formula, space group, case, method, remark, result, measured
AlGa5P6, "Cm, No. 8", +4.5% (001) biaxial strain, PBEsol, -, a-axis length 14.92 angstrom; unit-cell parameter b 4.012 angstrom; c 8.890 angstrom; D_calc 3.654 g cm⁻³; average nearest-neighbour interatomic distance 2.375 angstrom; min. Ga–1NN distance 2.353 angstrom, -
Ga2Mn3La, "P6/mmm, No. 191", -, PBE, -, a-axis length 9.260 angstrom; c 4.219 angstrom, -
bcc elemental iron, -, bcc starting configuration, PBEsol, -, a-axis length 2.788 angstrom; D_calc 8.559 g cm⁻³; average nearest-neighbour interatomic distance 2.414 angstrom; minimum nearest-neighbour distance for Fe 2.414 angstrom, "a = 2.93 Å (δ (bcc), high-temperature phase, X-ray diffraction), density 7870 kg/m³ (at STP)"
NbReS2Te2, P-6m2, -, rev-vdW-DF2, -, a-axis length 3.408 angstrom; c 13.12 angstrom; D_calc 7.529 g cm⁻³; average nearest-neighbour interatomic distance 2.608 angstrom, -
Nb2PbBa3O9, "P6_3/mmc, No. 194", -, PBEsol, -, a-axis length 5.966 angstrom; c 16.10 angstrom; D_calc 6.352 g cm⁻³; average nearest-neighbour interatomic distance 2.153 angstrom; min. O–1NN distance 1.877 angstrom; d_max from O to its first coordination shell 2.149 angstrom, -
ordered CdS0.5Se0.5, "P4/mmm, No. 123", -, PBE, -, a-axis length 3.982 angstrom; c 5.629 angstrom; D_calc 6.247 g cm⁻³; average nearest-neighbour interatomic distance 2.814 angstrom, -
AlCuNiPt, "P4mm, No. 99", -, PBEsol, -, a-axis length 2.956 angstrom; c 5.730 angstrom; D_calc 11.42 g cm⁻³; average nearest-neighbour interatomic distance 2.486 angstrom, -
TiCoSi, Pnma, +3% uniaxial strain along [010], PBE, -, a-axis length 6.077 angstrom; unit-cell parameter b 3.824 angstrom; c 6.827 angstrom; D_calc 5.647 g cm⁻³; average nearest-neighbour interatomic distance 2.408 angstrom; min. Si–1NN distance 2.298 angstrom, "TiCoSi (Pnma): a = 6.1 Å (powder, Guinier X-ray diffraction, on the paper's own axes)"
SrGeS3, "R3m, No. 160", -, rev-vdW-DF2, -, a-axis length 3.915 angstrom; c 25.09 angstrom; D_calc 3.835 g cm⁻³; average nearest-neighbour interatomic distance 2.700 angstrom, -
SnTi2SrS6, "P4/mmm, No. 123", at 4 GPa, PBEsol, -, a-axis length 4.629 angstrom; c 9.263 angstrom; D_calc 4.136 g cm⁻³; average nearest-neighbour interatomic distance 2.504 angstrom; min. Sn–1NN distance 3.241 angstrom; d_max from Sn to its first coordination shell 3.273 angstrom, -
ordered Al0.5In1.5O3, "R3, No. 146", -, PBE, -, a-axis length 5.384 angstrom; c 14.25 angstrom; D_calc 6.509 g cm⁻³; average nearest-neighbour interatomic distance 2.018 angstrom; min. Al–1NN distance 1.939 angstrom; d_max from Al to its first coordination shell 2.007 angstrom, -
Sc2H3P3O9, "P6_3/m, No. 176", -, PBE, -, a-axis length 8.544 angstrom; c 7.801 angstrom; D_calc 2.221 g cm⁻³; average nearest-neighbour interatomic distance 1.551 angstrom, "a = 8.306, c = 7.697 Å (293 K, diffraction)"
Al4Cu3LiO8, "C2, No. 5", -1% (010) biaxial strain, PBEsol, -, a-axis length 7.374 angstrom; unit-cell parameter b 7.653 angstrom; c 6.330 angstrom; D_calc 4.030 g cm⁻³; average nearest-neighbour interatomic distance 1.799 angstrom; min. Cu–1NN distance 1.888 angstrom, -
PtSn3Se8, "P-3m1, No. 164", -, r²SCAN+rVV10, -, a-axis length 3.801 angstrom; c 24.06 angstrom; D_calc 6.524 g cm⁻³; average nearest-neighbour interatomic distance 2.665 angstrom; min. Sn–1NN distance 2.708 angstrom; d_max from Sn to its first coordination shell 2.710 angstrom, -
IrCo2Ni, P3m1, -, PBE, -, a-axis length 2.616 angstrom; c 16.37 angstrom; D_calc 12.63 g cm⁻³; average nearest-neighbour interatomic distance 2.499 angstrom; min. Ir–1NN distance 2.603 angstrom; d_max from Ir to its first coordination shell 2.628 angstrom, -
diantimony triselenide, -, 2D form, PBE, -, a-axis length 4.038 angstrom; unit-cell parameter b 10.51 angstrom; average nearest-neighbour interatomic distance 2.698 angstrom; vertical distance between the top and bottom atoms 5.869 angstrom, -
Co2Fe, "P-6m2, No. 187", at 4 GPa, PBEsol, doubtful, a-axis length 2.431 angstrom; c 11.64 angstrom; D_calc 9.686 g cm⁻³; average nearest-neighbour interatomic distance 2.386 angstrom; min. Co–1NN distance 2.373 angstrom; d_max from Co to its first coordination shell 2.431 angstrom, -
Ta3HfSi2Ge2, "Pm, No. 6", at 3 GPa, PBEsol, -, a-axis length 5.036 angstrom; unit-cell parameter b 3.893 angstrom; c 6.467 angstrom; D_calc 12.09 g cm⁻³; average nearest-neighbour interatomic distance 2.555 angstrom; Ta-site bond length averaged over the 7 nearest neighbours 2.664 angstrom, -
NbWSe2Te2, "P3m1, No. 156", -1.6% (0001) biaxial strain, rev-vdW-DF2, -, a-axis length 3.439 angstrom; c 27.17 angstrom; D_calc 8.233 g cm⁻³; average nearest-neighbour interatomic distance 2.652 angstrom; min. Se–1NN distance 2.558 angstrom; d_max from Se to its first coordination shell 2.605 angstrom, -
cobaltous chloride, -, 2D form, PBE, -, a-axis length 3.551 angstrom; average nearest-neighbour interatomic distance 2.441 angstrom; vertical distance between the top and bottom atoms 2.649 angstrom; min. Co–1NN distance 2.441 angstrom; d_max from Co to its first coordination shell 2.441 angstrom, -
Ru3WO8, "P2/m, No. 10", +4.5% (001) biaxial strain, r²SCAN, -, a-axis length 4.790 angstrom; unit-cell parameter b 3.192 angstrom; c 8.585 angstrom; D_calc 7.781 g cm⁻³; average nearest-neighbour interatomic distance 1.944 angstrom; min. O–1NN distance 1.905 angstrom, -
ordered Hf0.5Zr0.25Ti0.25O2, "Pmm2, No. 25", at 15 GPa, PBE, -, a-axis length 3.490 angstrom; unit-cell parameter b 3.492 angstrom; c 10.10 angstrom; D_calc 8.423 g cm⁻³; average nearest-neighbour interatomic distance 2.020 angstrom; min. Ti–1NN distance 1.979 angstrom, -
Co3Ni4Cu, P4mm, -, PBE, -, a-axis length 2.490 angstrom; c 14.22 angstrom; D_calc 8.954 g cm⁻³; average nearest-neighbour interatomic distance 2.471 angstrom; min. Co–1NN distance 2.438 angstrom; d_max from Co to its first coordination shell 2.571 angstrom, -
ZnCd2STe2, "Imm2, No. 44", -, LDA, -, a-axis length 4.234 angstrom; unit-cell parameter b 4.294 angstrom; c 18.07 angstrom; D_calc 5.839 g cm⁻³; average nearest-neighbour interatomic distance 2.559 angstrom; min. Cd–1NN distance 2.528 angstrom, -